First-principles data

## FeNi2B (Pnma)
r²SCAN results
largest atomic moment: 2.76 μB
magnetisation: 1.01 T
size of the spin polarisation at Fermi level: 39 %
lead of parallel spins over the best other order: 34 meV per magnetic atom

## As8Te3 (R-3m)
r²SCAN+D4 results
formation energy: 0.05 eV per atom

## TlNbB2O6 (Pna21)
r²SCAN results
formation energy: -2.48 eV per atom

## (101)-oriented Fe5Ge surface (C2/m)
r²SCAN results
surface energy: 2.23 J/m²

## Fe3Al2Si3 (P-1), compare: elements
LDA results
volume in LDA: 11.65 Å³ per atom
formation energy in LDA: -0.571 eV per atom
experiment: volume 12.54 Å³/atom (293 K, diffraction)

## Cu2GeO3 (Cc), In_Ge center
r²SCAN, against HSE06's band edges results
defect's acceptor level, above the valence-band top: 0.24 eV
defect's deepest level, from the nearer band edge: 0.24 eV
peak of the defect's emission: 1.18 eV
defect's classical barrier to capture: 2.90 eV

## Na6Hf2O7 (C2/c)
r²SCAN+rVV10 results
density: 5.38 g/cm³
energy above competing phases: 51 meV/atom
cohesive energy: 5.21 eV/atom

## TiAuAl (P63/mmc)
r²SCAN+rVV10 results
magnetic moment: 0.00 μB per atom

## Cu3AlS4 (I-42m), (101) surface
r²SCAN results
surface energy: 0.68 J/m²

## LiRhBi (P4/nmm)
r²SCAN results
surface energy of the lowest termination of the easiest face: 0.27 J/m²
work function of the lowest termination of the easiest face: 3.29 eV

## Cu2InBSe4 (I-4), V_Se^0 center, Se-rich limit
r²SCAN results
formation energy: 2.24 eV

## CdZn2Se3 (Cc)
r²SCAN+rVV10 results
bulk modulus: 63 GPa

## TiVC (Pnma)
a learned potential, on slabs that it relaxed and DFT didn't results
mean surface energy of the equilibrium shape, from slabs that a learned potential relaxed and DFT didn't: 3.03 J/m²
share of the equilibrium shape on its main form of face, from slabs that a learned potential relaxed and DFT didn't: 21 %
flatness of the equilibrium shape, from slabs that a learned potential relaxed and DFT didn't: 1.167
elongation of the equilibrium shape, from slabs that a learned potential relaxed and DFT didn't: 1.01
sphericity of the equilibrium shape, from slabs that a learned potential relaxed and DFT didn't: 0.96

## (301)-oriented Y2CdGe2 surface (P4/mbm)
r²SCAN results
work function: 3.61 eV

## Be8Al8MoSi7N24 (P1)
r²SCAN results
formation energy: -1.35 eV per atom

## Er2CuGe6 (Amm2)
r²SCAN results
remark: 4f levels left out
calculated band gap: 0.00 eV